Computed values

[HSE06+D3] Zn2BeH2F4 (C2): theoretical least direct gap = 6.32 eV, density = 3.34 g/cm³
[isotropic Eliashberg theory in r2SCAN] CaRh2 (Fd-3m, #227): superconducting temperature by isotropic Eliashberg theory = 16.8 K [lab value: superconducting temperature = 6.4 K (C15)]
[r2SCAN+rVV10] InSnCl3 (R-3): energy of formation = -1.11 eV per atom
[HSE] cubic perovskite KCaH3: theoretical least direct gap = 4.51 eV
[r2SCAN+rVV10] Tl2I4O3 (Cm, #8): net moment = 0.00 μB per atom
[r²SCAN] Cs4Th3O8 (R-3m, #166): volume = 22.9 Å³ per atom
[r2SCAN, for the best-conducting or the mean polarisation] Ba8Pd3 (R-3): energy of the lowest plasmon for the best-conducting or the mean polarisation = 7.53 eV
[HSE] BiScO3 (R3m, #160): theoretical band gap = 4.30 eV
[r2SCAN with independent particles and r2SCAN's gap] Rb2LiSb (P63/mmc, #194): electronic permittivity by independent particles = 6.53, spread of the onset of absorption between polarisations = 0.52 eV
[r²SCAN] ordered Cs0.5Na0.5VO3 (C2/c, #15): volume = 16.7 Å³ per atom
[HSE] K2TeOF4 (Cmcm, #63): theoretical least direct gap = 6.55 eV
[PBEsol, harmonic] ThAu2Al2 (I4/mmm, #139), element: Au: root-mean-square displacement of Au along one axis at 298 K by PBEsol = 0.091 Å
[HSE] rhombohedral BaTiO3 (remark: without LO-TO splitting): top optical phonon = 560 cm⁻¹ [lab value: highest zone-centre phonon = 522 cm⁻¹ (single crystal, Raman scattering)]
[r2SCAN+rVV10] stannite Cu2HgGeS4: energy of formation = -0.38 eV per atom
[HSE] Ba5SrC12O12N12 (R3, #146): theoretical band gap = 5.99 eV
[r²SCAN] BaPt2Cu2 (I4/mmm, #139): theoretical band gap = 0.00 eV
[r²SCAN] KGe3NbO9 (P-6c2, #188) (remark: without LO-TO splitting): top optical phonon = 972 cm⁻¹
[r²SCAN] Mg3AuGa5 (P-62m, #189): share of sunlight that a flat surface absorbs = 30 %, plasmonic quality −ε1/ε2 at 300 nm = 1.41, reflectance at 300 nm = 71 %, transmittance of daylight through a film 10 nm thick = 10 %, contrast of the reflectance between polarisations at 300 nm = 20 points, ratio of the second-greatest to the greatest of the three principal plasma energies = 0.82
[r²SCAN] Dion–Jacobson RbLaTa2O7: volume = 15.3 Å³ per atom
[Boltzmann equation in PBEsol] Li4MgWN4 (Pmmn, #59), temperature: 300: mean lattice thermal conductivity at 300 K by the Boltzmann equation in PBEsol = 9.71 W/(m K), lattice thermal conductivity in its worst direction at 300 K by the Boltzmann equation in PBEsol = 7.34 W/(m K), ratio of the best direction's lattice thermal conductivity to the worst's at 300 K by the Boltzmann equation in PBEsol = 1.54, mean width of the phonons, as a share of their frequency, at 300 K by the Boltzmann equation in PBEsol = 1.5 %, share of the lattice thermal conductivity that is tunnelling between modes at 300 K by the Boltzmann equation in PBEsol = 4 %
[GGA-PBE] Mg2CoH6 (Fm-3m, #225): density = 2.90 g/cm³, energy above competing phases = 30 meV/atom, cohesive energy = 2.61 eV/atom, states at Fermi level = 0.25 per eV per atom
[r²SCAN] RbVTeO6 (P1): theoretical least direct gap = 1.96 eV
[GGA-PBEsol] SrAu (Pm-3m, #221): net moment = 0.00 μB per atom
[r2SCAN+rVV10] CaGe2P2 (R-3m, #166): density = 4.03 g/cm³, energy above competing phases = 88 meV/atom, cohesive energy = 3.99 eV/atom, states at Fermi level = 0.07 per eV per atom
[GGA-PBEsol] Li2PdF (R-3m): phonon-limited resistivity at 300 K along the best direction = 3.98 μΩ cm, ratio of the highest to the lowest resistivity by direction = 46.16, phonon-limited resistivity at 77 K by Ziman's formula = 0.89 μΩ cm, rise of the phonon-limited resistivity with temperature at 300 K = 0.37 % per K, Drude lifetime of the electrons at 300 K = 34.5 fs, plasma energy in PBEsol = 4.90 eV
[r²SCAN] Re4Tc (P63/mmc, #194): density = 19.11 g/cm³, cohesive energy = 7.25 eV/atom, states at Fermi level = 0.753 per eV per atom
[r²SCAN] Pb2SiSe4 (P2/c, #13): energy of formation = -0.56 eV per atom
[r2SCAN+rVV10] CsCaAlTe3 (Cmcm): net moment = 0.00 μB per atom
[Boltzmann equation in r2SCAN, with Te's mass set to 79] Cu4TiTe4 (P-43m, #215), temperature: 300, mass of: Te, mass: 79.0: share of the lattice thermal conductivity that is tunnelling between modes at 300 K by the Boltzmann equation in r2SCAN, with one element's mass changed = 2 %, share of the heat-carrying phonons' scattering that is by four-phonon collisions at 300 K by the Boltzmann equation in r2SCAN, with one element's mass changed = 11 %, free path beyond which half of the heat is carried at 300 K by the Boltzmann equation in r2SCAN, with one element's mass changed = 146.3 nm, lattice thermal conductivity along a at 300 K by the Boltzmann equation in r2SCAN, with one element's mass changed = 5.10 W/(m K), lattice thermal conductivity along b at 300 K by the Boltzmann equation in r2SCAN, with one element's mass changed = 5.10 W/(m K), lattice thermal conductivity along c at 300 K by the Boltzmann equation in r2SCAN, with one element's mass changed = 5.10 W/(m K)
[r2SCAN, averaged at 300 K] Tl2O (R-3m, #166): mean hole mass = 0.33 mₑ
[r²SCAN] Li2AuN3 (R-3m, #166): volume = 11.0 Å³ per atom
[r²SCAN] Y3Ir3SiP2 (P-62m, #189): density = 10.09 g/cm³, energy above competing phases = 87 meV/atom, cohesive energy = 6.30 eV/atom, states at Fermi level = 0.32 per eV per atom